Li2Bi2O5 (C2/m) was studied in r²SCAN, where its transmittance of daylight through a film 10 nm thick equals 92 %, its plasmonic quality −ε1/ε2 at 633 nm equals 0.00, its reflectance at 633 nm equals 37 %, its contrast of the reflectance between polarisations at 633 nm equals 77 points, its mean ε2 of the transitions between bands from 800 to 2500 nm equals 12.0 and its mean absorption of a small sphere in water from 700 to 1350 nm equals 4.2 μm² per μm³.

CuB3P2S2(110) surface (P-4m2) was studied in r²SCAN, where its surface energy equals 1.19 J/m².

Within HSE06+D3, ordered W0.25Mo0.75S2 (P6_3/mmc) is found to have a formation energy of -0.96 eV per atom.

CdAl2O4 (Pnma) was studied in r²SCAN, where its formation energy equals -2.67 eV per atom. As measured, CdAl2O4 (Fd-3m) has a formation enthalpy of -1917 kJ/mol (298 K, Kubaschewski's thermochemical tables).

Within a learned potential, harmonic, on a structure that the potential relaxed and DFT didn't, Al2TeO6 (P4_2/mnm) is found to have a lowest optical phonon at Γ (negative if imaginary) by a learned potential of 157 cm⁻¹, a highest phonon at Γ without the LO shift by a learned potential of 863 cm⁻¹, a lowest phonon among the waves that double the cell (negative if imaginary) by a learned potential of 100 cm⁻¹, a most imaginary phonon (negative, or 0 if there is none) by a learned potential of 0 cm⁻¹, a top of the phonon spectrum by a learned potential of 927 cm⁻¹ and a mean phonon frequency by a learned potential of 491 cm⁻¹.

CaPb3Se3S (Pm-3m) was studied in r²SCAN with spin-orbit coupling, where its inversion energy by r2SCAN (negative if inverted) equals -0.01 eV.

SbAsTe2Se (P3m1) was studied in r²SCAN+rVV10, where its volume equals 29.0 Å³ per atom.

La4Be5B11O27F (P1) was studied in r²SCAN+rVV10, where its bulk modulus equals 176 GPa.

α-AlF3 was studied in r²SCAN, where its electronic permittivity equals 1.93, its lowest optical vibration at Γ equals 120 cm⁻¹ and its highest vibration at Γ, with the longitudinal shift equals 805 cm⁻¹.

TlCu3Se2 (C2/m) was studied in r²SCAN, where its electronic permittivity by r2SCAN equals 14.68.

β′-MoO3 was studied in r²SCAN, of the electrons alone, at long wavelengths, where its birefringence equals 0.503 and its refractive index equals 2.341. Experimentally, MoO3 (Pnma) has a refractive index of 2.3.

hR24-WB3(01-12) surface was studied in r²SCAN, where its surface energy equals 2.96 J/m².

Cs3MoO4 (Pnma) was studied in r²SCAN+U, where its formation energy equals -1.93 eV per atom.

ordered Mg0.25Zn0.75O (Pm-3m) was studied in DD-r²SCANH with spin-orbit coupling, where its excess of the least direct gap over the band gap by DD-r2SCANH equals 1.25 eV.

Within r²SCAN+rVV10, alpha-AgSbS2 (C2/c) is found to have a volume of 23.2 Å³ per atom. In the lab, it shows a volume of 23.17 Å³/atom (diffraction).

Within Eliashberg theory (on r²SCAN's linear response, with PBEsol's spin-orbit correction), Y3SnB (Pm-3m) (spin-orbit: if heavy) is found to have a superconducting temperature by isotropic Eliashberg theory in r2SCAN, with any correction for spin-orbit coupling of 0.0 K, a superconducting temperature by anisotropic Eliashberg theory in r2SCAN, with any correction for spin-orbit coupling of 0.0 K, an electron-phonon coupling λ in r2SCAN, with any correction for spin-orbit coupling of 0.22, a logarithmic mean energy of the phonons that couple in r2SCAN, with any correction for spin-orbit coupling of 19.1 meV, a Sommerfeld coefficient γ in r2SCAN, with any correction for spin-orbit coupling of 3.88 mJ/(mol K²) and a product of λ and the phonons' mean square energy in r2SCAN, with any correction for spin-orbit coupling of 238 meV².

LiZnGa (P6_3/mmc) was studied in r²SCAN, where its bulk modulus equals 54 GPa.

Within r²SCAN+rVV10, Hf3Ru3As2Te (P-62m) is found to have a bulk modulus of 201 GPa.

MgAgB (P-3m1) (spin-orbit: if heavy) was studied in isotropic Eliashberg theory in r²SCAN, where its superconducting temperature by isotropic Eliashberg theory equals 0.3 K.

Within r²SCAN, SrCu8Au4Zn (I4/mcm) is found to have a phonon-limited resistivity at 300 K of 9.8 μΩ cm.

Within HSE06, AgPbF3 (Pnma) (carriers: both) is found to have a complexity factor of the holes in HSE06 of 1.0, an assured complexity factor of the holes in HSE06 of 1.0, a least vertical distance from the holes' band to the next, near its edge, in HSE06 of 0.29 eV and a greater of the two carriers' density-of-states masses in HSE06 of 1.01 mₑ.

Within HSE06, AgIrS2 (R-3m) is found to have a formation energy of -0.47 eV per atom.

GdAuO3 (Pnma) was studied in r²SCAN, where its density equals 9.82 g/cm³, its energy above competing phases equals 100 meV/atom and its cohesive energy equals 5.13 eV/atom.

FeB2 (Pmmn) was studied in PBEsol, where its volume equals 7.5 Å³ per atom. Measurements on FeB2 (P6/mmm) find a volume of 8.12 Å³/atom (diffraction).

The (21-31) surface of BaHg5 (P6/mmm) was studied in PBEsol (remark: perhaps lowered by a distortion), where its surface energy equals 0.45 J/m².

IrB (P-6m2) was studied in r²SCAN, where its density equals 15.67 g/cm³, its energy above competing phases equals 46 meV/atom, its cohesive energy equals 6.87 eV/atom and its states at Fermi level equals 0.41 per eV per atom.

NiSc4N3 (P4mm) (spin-orbit: if heavy) was studied in r²SCAN, where its resistivity at 300 K of a square wire 8 nm wide in r2SCAN, with any correction for spin-orbit coupling equals 21.9 μΩ cm.

BiMgSbTeO8 (C2) was studied in r²SCAN, where its shear modulus equals 80 GPa and its Young's modulus equals 199 GPa.

Ba4Pt11In(10-14) surface (R3m) was studied in r²SCAN, where its surface energy equals 1.01 J/m².

Within r²SCAN, MnGe2O6 (P4_2/mnm) is found to have a largest atomic moment of 2.48 μB, a magnetisation of 0.00 T and a lead of parallel spins over the best other order of -1 meV per magnetic atom.

Within r²SCAN, Cs4Te3O9(11-1) surface (C2) (remark: perhaps lowered by a distortion) is found to have a surface energy of 0.17 J/m².

Within r²SCAN, Na4AuBi (I4_1/amd) is found to have a volume of 31.7 Å³ per atom.